Within HSE06@PBE, a two-dimensional (2D) nanosheet of GaSe (gallium monoselenide) is found to have an electron affinity χ of 3.69 eV.

Within rSCAN, RuPt2Ni2Si4 (#156) is found to have an electronic density of states near the Fermi level (within about 0.2 eV) of 0.392 states/eV per atom.

Within WC, wurtzite AlSb (P63mc) (-2.25% biaxial strain in the (10-10) plane) (remark: without LO-TO splitting) is found to have a maximum zone-center phonon frequency (no LO-TO splitting) of 335 cm^-1. As measured, unstrained AlSb (F-43m) has a highest zone-centre phonon of 319 cm⁻¹ (infrared reststrahlen reflectivity).

Within PET-OMat-S (machine-learned potential), 4H-SiC (P63mc) (+1% biaxial strain in the (0001) plane) is found to have an E(ε) − E(0) of 3.703 meV per atom and an avg. in-plane stress (+ = tension) of 5.533 GPa.

Within LDA, CrSbCl (#156) (remark: not the ground state) is found to have a heat of formation of -0.32 eV/atom.

Within GGA-PBE, Fe3Ni2 (#123) (biaxial ε∥ = +0.75%, (100) plane) is found to have a magnetic moment per atom of 1.81 μB/atom. Experimentally, unstrained Fe0.6Ni0.4 (alloy, Fm-3m) has a saturation moment per atom of 1.8 μB (experimental value quoted from Swartzendruber et al.).

Ge6SiC5 (#8) was studied in r²SCAN, where its electronic density of states near the Fermi level (within about 0.4 eV) equals 0.186 states/eV per atom.

Within PET-MAD-S 1.6 (machine-learned potential), HfWTi2O8 (#25) (biaxial ε∥ = -1.5%, (001) plane) is found to have an E(ε) − E(0) of 2.027 meV per atom and an avg. in-plane stress (+ = tension) of -1.445 GPa.

NbSiC2 (#156) was studied in r²SCAN, where its crystal density equals 4.919 g/cc, its average nearest-neighbor distance equals 1.967 Å, its unit cell dimension a equals 3.210 Å, its length of lattice vector c equals 10.97 Å and its mean bond length between the Nb site and its 4 nearest neighbours equals 2.071 Å.

RbTcO4 (I41/a) (at 3 GPa) was studied in BLYP (remark: doubtful), where its hole effective mass mh* harmonically averaged over directions equals 4.259 m₀.

Within modified Tersoff (force field), Si (elemental silicon) (#12) is found to have a bulk modulus K of 89 GPa. When Si (diamond structure, Fd-3m) is measured, the bulk modulus is 102 GPa (single crystal).

Within LDA, ordered NiSi0.75Ge0.25 (#6) (biaxial ε∥ = -2.25%, (010) plane) is found to have an electronic density of states near the Fermi level (within about 0.2 eV) of 0.264 states/eV per atom.

BiSbTe3 (#156) (+4.5% axial strain along [11-20] at fixed cross-section) was studied in r2SCAN+D3(BJ), where its average nearest-neighbor distance equals 3.067 Å, its minimum distance from Sb to its nearest neighbors equals 3.006 Å and its largest Sb–ligand distance in the first coordination shell equals 3.213 Å.

PtAu (P-6m2) (+2.25% biaxial strain in the (0001) plane) was studied in r²SCAN, where its cell volume per atom equals 16.7 Å³/atom.

TiTaSe2Te2 (Pm) was studied in MACE-MPA-0 (machine-learned potential), where its isotropic shear modulus μ (Hill approximation) equals 14.05 GPa, its isotropic Young's modulus in the Voigt–Reuss–Hill (VRH) scheme equals 33.96 GPa, its νH equals 0.209, its polycrystalline longitudinal elastic wave velocity vl equals 2.433 km s⁻¹, its vt (polycrystal) equals 1.476 km s⁻¹ and its Debye temperature ΘD from the average sound velocity equals 160.8 K.

Ce2TiO6 (#164) was studied in BLYP+U, where its hole effective mass mh* harmonically averaged over directions equals 1.265 m₀.

Within GGA-PBEsol, spinel cobaltosic oxide (+2.4% biaxial strain parallel to (111), zero out-of-plane strain) is found to have a computed smallest direct gap of 0.197 eV.

MnVO4 (#65) (biaxial ε∥ = -1%, (001) plane) was studied in GGA-PBE, where its cell volume per atom equals 9.6 Å³/atom.

rock salt potassium bromide (#225) (1 GPa) was studied in r²SCAN, where its cell volume per atom equals 34.2 Å³/atom. Experimentally, KBr (Fm-3m) at ambient pressure has a volume of 35.69 Å³/atom (diffraction).

Within GGA-PBE, NaLaZr2O6 (#123) (6 GPa) is found to have a computed smallest direct gap of 3.399 eV.

zinc blende cadmium monosulfide (#216) (+3% biaxial strain parallel to (001), zero out-of-plane strain) was studied in GGA-PBE (remark: without LO-TO splitting), where its maximum zone-center phonon frequency (no LO-TO splitting) equals 193 cm^-1. Experiment gives CdS (F-43m) a highest zone-centre phonon of 246 cm⁻¹ (film, 4.1 nm, 100 K, in situ resonant Raman).

Mg6AgSb (#38) was studied in PET-OMat-S (machine-learned potential), where its bulk modulus K equals 36 GPa.

Within GGA-PBE, GeSc2SeTe3 (#44) (biaxial ε∥ = -1.2%, (001) plane) (remark: doubtful: the gap is so narrow that the bands may be inverted) is found to have a hole effective mass mh* harmonically averaged over directions of 0.334 m₀.

Within GGA-PBE, ZrTaGe2 (#47) (remark: doubtful: the average over energy may be far from the value at the Fermi level itself, and can even change the other way) is found to have an electronic density of states near the Fermi level (within about 0.2 eV) of 0.517 states/eV per atom.